tetragonal Ir₃NiSi₂ [I4̄2d] by MACE-MPA-0 (machine-learned potential) -> transverse speed of sound in a polycrystal 2.468 km/s, elastic Debye temperature 338.2 K
trigonal ZrNbGaC [P3m1], P3m1 configuration, 33% heteroatomic pairs by PET-OMat-S (machine-learned potential) -> transverse speed of sound in a polycrystal 3.593 km/s, elastic Debye temperature 472.7 K
cubic tungsten disulfide [Pa3̄] by r2SCAN+rVV10 -> transverse speed of sound in a polycrystal 2.830 km/s, elastic Debye temperature 367.2 K; vs lab value: WS2 (2M (monoclinic, 1T' layers), C2/m): Debye temperature 213.4 K (powder, calorimetric, heat capacity)
tetragonal ordered InP₀.₅As₀.₅ [P4̄m2] by LDA -> transverse speed of sound in a polycrystal 2.398 km/s, elastic Debye temperature 269.6 K
Cd2HgZnS4 [Cm] by Stillinger-Weber (force field) -> transverse speed of sound in a polycrystal 2.440 km/s, elastic Debye temperature 282.6 K
tetragonal Gd₃Co₂Zn [P4/mmm] by r2SCAN -> transverse speed of sound in a polycrystal 2.077 km/s, elastic Debye temperature 249.9 K
cubic PdHgIn₄ [Fd3̄m] by PET-MAD-S 1.6 (machine-learned potential) -> transverse speed of sound in a polycrystal 1.399 km/s, elastic Debye temperature 162.7 K
ScGaInYN4 [Pm] by PBEsol -> transverse speed of sound in a polycrystal 2.879 km/s, elastic Debye temperature 394.6 K
orthorhombic scandium niobate [Cmmm] by PBEsol -> transverse speed of sound in a polycrystal 4.409 km/s, elastic Debye temperature 644.4 K
orthorhombic BaZn₂O₃ [Immm] by r2SCAN -> transverse speed of sound in a polycrystal 2.908 km/s, elastic Debye temperature 408.9 K
triclinic Co₂PdPtNi₅ [P1̄], P1̄ configuration, 100% heteroatomic pairs by PET-OMat-S (machine-learned potential) -> transverse speed of sound in a polycrystal 2.795 km/s, elastic Debye temperature 406.6 K
rhombohedral Mn₂Co₄AlSi [R3̄m] by r2SCAN -> transverse speed of sound in a polycrystal 4.125 km/s, elastic Debye temperature 611.8 K
tetragonal Ni₄Ag₅Cu [P4/mmm] by PBEsol -> transverse speed of sound in a polycrystal 2.236 km/s, elastic Debye temperature 314.0 K
orthorhombic Cu₂GaAlSe₄ [Aem2] by PET-OMat-S (machine-learned potential) -> transverse speed of sound in a polycrystal 2.272 km/s, elastic Debye temperature 267.9 K
tetragonal VFeCoGa [P4₂22] by MACE-MPA-0 (machine-learned potential) -> transverse speed of sound in a polycrystal 3.236 km/s, elastic Debye temperature 472.6 K
tetragonal MnZn₄Cd₂ [I4/mmm] by PBEsol (remark: not the ground state) -> transverse speed of sound in a polycrystal 2.568 km/s, elastic Debye temperature 337.6 K
CrPd5Cu2 [I4/mmm] by PBEsol (remark: not the ground state) -> transverse speed of sound in a polycrystal 2.518 km/s, elastic Debye temperature 352.7 K
Hf3V3GeSi2 [P-62m] by r2SCAN -> transverse speed of sound in a polycrystal 3.345 km/s, elastic Debye temperature 433.8 K
HgCd2SSe2 [Cm] by HSE06 -> transverse speed of sound in a polycrystal 1.676 km/s, elastic Debye temperature 185.0 K
hexagonal Ni₃In [P6₃/mmc] by PBEsol -> transverse speed of sound in a polycrystal 2.571 km/s, elastic Debye temperature 370.2 K; vs lab value: Debye temperature 297 K (single crystal, calorimetric, low-temperature specific heat)
monoclinic MgNi₂O₃ [C2/m] by rigid-ion Morse (force field) -> transverse speed of sound in a polycrystal 4.427 km/s, elastic Debye temperature 695.8 K
hexagonal VCo₇ [P6̄m2] by r2SCAN (remark: doubtful) -> transverse speed of sound in a polycrystal 3.262 km/s, elastic Debye temperature 490.4 K
tetragonal Ir₂CoNiAl₄ [P4mm] by PBEsol -> transverse speed of sound in a polycrystal 3.245 km/s, elastic Debye temperature 464.3 K
orthorhombic ordered MgS₀.₂Se₀.₈ [Immm] by r2SCAN -> transverse speed of sound in a polycrystal 3.519 km/s, elastic Debye temperature 428.1 K